Simulation summary

formula  space group  method  remark  result  experiment
Hf₃Zr₅C₂N₆  Pm, monoclinic  r²SCAN  -  ρ_calc 9.423 g/cm^3; average nearest-neighbor distance 2.272 Å; lattice parameter a 5.628 Å; lattice parameter b 3.249 Å; lattice constant c 10.76 Å; conventional unit cell angle β 100.1 degrees  -
Pb3SnTeS3  P4/mmm  GGA-PBE  -  ρ_calc 6.981 g/cm^3; average nearest-neighbor distance 3.010 Å; lattice parameter a 4.324 Å; lattice constant c 12.27 Å; average bond length from S to its 6 closest atoms 3.047 Å; average bond length from Te to its 6 closest atoms 3.106 Å  -
ordered BaSe₀.₇₅S₀.₂₅  Pm-3m, cubic  GGA-PBE  -  ρ_calc 4.719 g/cm^3; average nearest-neighbor distance 3.302 Å; lattice parameter a 6.603 Å; average bond length from S to its 6 closest atoms 3.302 Å; average bond length from Se to its 6 closest atoms 3.302 Å  -
4H-BaSrMn₂O₆  -  GGA-PBE  not the ground state  ρ_calc 5.648 g/cm^3; average nearest-neighbor distance 2.102 Å; lattice parameter a 5.607 Å; lattice constant c 9.305 Å; average bond length from Sr to its 12 closest atoms 2.871 Å; average bond length from Ba to its 12 closest atoms 2.821 Å  -
LiGeTaO₅  C2/c, monoclinic  GGA-PBEsol  -  ρ_calc 5.608 g/cm^3; average nearest-neighbor distance 1.829 Å; lattice parameter a 7.609 Å; lattice parameter b 8.122 Å; lattice constant c 7.505 Å; conventional unit cell angle β 119.6 degrees  a = 7.589, b = 8.13, c = 7.509 Å (diffraction structure determination, on the paper's own axes)
MgYLu  C2, monoclinic  GGA-PBEsol  -  ρ_calc 5.852 g/cm^3; average nearest-neighbor distance 3.330 Å; lattice parameter a 10.09 Å; lattice parameter b 5.867 Å; lattice constant c 6.458 Å; conventional unit cell angle β 121.1 degrees  -
ordered In₀.₂₅Ga₀.₇₅As  P3m1, trigonal  GGA-PBEsol  -  ρ_calc 5.379 g/cm^3; average nearest-neighbor distance 2.476 Å; lattice parameter a 4.066 Å; lattice constant c 13.45 Å; average bond length from In to its 4 closest atoms 2.583 Å; average bond length from Ga to its 4 closest atoms 2.475 Å  -
Ti₂N₂S  Cmc2₁, orthorhombic  GGA-PBE  -  ρ_calc 2.793 g/cm^3; average nearest-neighbor distance 1.985 Å; lattice parameter a 11.48 Å; lattice parameter b 5.996 Å; lattice constant c 5.385 Å; average bond length from S to its 2 closest atoms 2.293 Å  -
YLaSiGeO₇  P1, triclinic  GGA-PBEsol  -  ρ_calc 4.704 g/cm^3; average nearest-neighbor distance 1.796 Å; lattice parameter a 4.821 Å; lattice parameter b 5.795 Å; lattice constant c 5.851 Å; average bond length from Si to its 4 closest atoms 1.648 Å  -
ferroelectric lithium metatantalate  R3c, rhombohedral  GGA-PBEsol  -  ρ_calc 7.442 g/cm^3; average nearest-neighbor distance 1.945 Å; lattice parameter a 5.144 Å; lattice constant c 13.78 Å; average bond length from Ta to its 6 closest atoms 1.990 Å  density 7.45 g/cm³ (3m, single crystal), a = 5.159, c = 13.76 Å (rhombohedral)
Hf₃SnS₈  P-3m1, trigonal  r2SCAN+D3(BJ)  -  ρ_calc 5.559 g/cm^3; average nearest-neighbor distance 2.549 Å; lattice parameter a 7.292 Å; lattice constant c 5.908 Å; average bond length from Hf to its 6 closest atoms 2.548 Å; average bond length from Sn to its 6 closest atoms 2.567 Å  -
Zn₄SSeTe₂  Pmm2, orthorhombic  GGA-PBE  -  ρ_calc 5.100 g/cm^3; average nearest-neighbor distance 2.491 Å; lattice parameter a 4.172 Å; lattice parameter b 8.352 Å; lattice constant c 5.865 Å; average bond length from Zn to its 4 closest atoms 2.554 Å  -
Sc4AlInN6  Cm  GGA-PBEsol  -  ρ_calc 5.125 g/cm^3; average nearest-neighbor distance 2.149 Å; lattice parameter a 9.940 Å; lattice parameter b 4.451 Å; lattice constant c 6.277 Å; conventional unit cell angle β 108.8 degrees  -
Hf2TeSe3  P-3m1  PBE+D3(BJ)  -  ρ_calc 7.824 g/cm^3; average nearest-neighbor distance 2.702 Å; lattice parameter a 7.501 Å; lattice constant c 6.285 Å; average bond length from Te to its 3 closest atoms 2.859 Å  -
cubic potassium hexachlorohafnate(IV)  -  GGA-PBE  -  ρ_calc 2.907 g/cm^3; average nearest-neighbor distance 2.721 Å; lattice parameter a 10.24 Å; average bond length from K to its 12 closest atoms 3.620 Å  a = 10.036 Å (K2PtCl6 type)
Cd₄Zn₂Te₃S₃  C2, monoclinic  GGA-PBEsol  -  ρ_calc 5.420 g/cm^3; average nearest-neighbor distance 2.507 Å; lattice parameter a 13.32 Å; lattice parameter b 6.010 Å; lattice constant c 8.505 Å; conventional unit cell angle β 107.6 degrees  -
Na4Li2MnCl8  I4/mmm  GGA-PBE  -  ρ_calc 2.176 g/cm^3; average nearest-neighbor distance 2.669 Å; lattice parameter a 7.825 Å; lattice constant c 11.07 Å; average bond length from Na to its 6 closest atoms 2.773 Å; average bond length from Li to its 6 closest atoms 2.772 Å  -
NaLiCu₂O₂  Immm, orthorhombic  GGA-PBEsol  -  ρ_calc 3.936 g/cm^3; average nearest-neighbor distance 1.916 Å; lattice parameter a 4.476 Å; lattice parameter b 8.233 Å; lattice constant c 8.656 Å; average bond length from Li to its 4 closest atoms 2.142 Å  -
ilmenite-type MgGeO3  R-3  GGA-PBEsol  -  ρ_calc 4.922 g/cm^3; average nearest-neighbor distance 1.902 Å; lattice parameter a 4.962 Å; lattice constant c 13.76 Å; average bond length from Ge to its 6 closest atoms 1.916 Å  density 4.97 g/cm³ (ilmenite), a = 4.936, c = 13.76 Å (ilmenite, high-pressure form)
Sb₄SeS₂Te₃  P1, triclinic  PBE+D3(BJ)  -  ρ_calc 5.946 g/cm^3; average nearest-neighbor distance 2.781 Å; lattice parameter a 8.173 Å; lattice parameter b 8.190 Å; lattice constant c 10.02 Å; average bond length from S to its 3 closest atoms 2.704 Å  -
MoTa₃O₈  Cm, monoclinic  GGA-PBE  -  ρ_calc 7.936 g/cm^3; average nearest-neighbor distance 1.967 Å; lattice parameter a 12.15 Å; lattice parameter b 4.102 Å; lattice constant c 6.704 Å; conventional unit cell angle β 106.3 degrees  -
LaLuO₂Cl₂  Imma, orthorhombic  GGA-PBE  -  ρ_calc 6.217 g/cm^3; average nearest-neighbor distance 2.535 Å; lattice parameter a 5.623 Å; lattice parameter b 5.653 Å; lattice constant c 14.01 Å; average bond length from La to its 4 closest atoms 2.406 Å  -
Mg₆ZnCdS₈  P-1, triclinic  r²SCAN  -  ρ_calc 3.391 g/cm^3; average nearest-neighbor distance 2.588 Å; lattice parameter a 6.385 Å; lattice parameter b 7.378 Å; lattice constant c 7.382 Å; average bond length from Zn to its 6 closest atoms 2.584 Å  -
Cd₈ZnHg₃S₂Se₁₀  P1, triclinic  r²SCAN  -  ρ_calc 6.010 g/cm^3; average nearest-neighbor distance 2.581 Å; lattice parameter a 8.216 Å; lattice parameter b 8.578 Å; lattice constant c 11.06 Å; average bond length from Hg to its 4 closest atoms 2.669 Å  -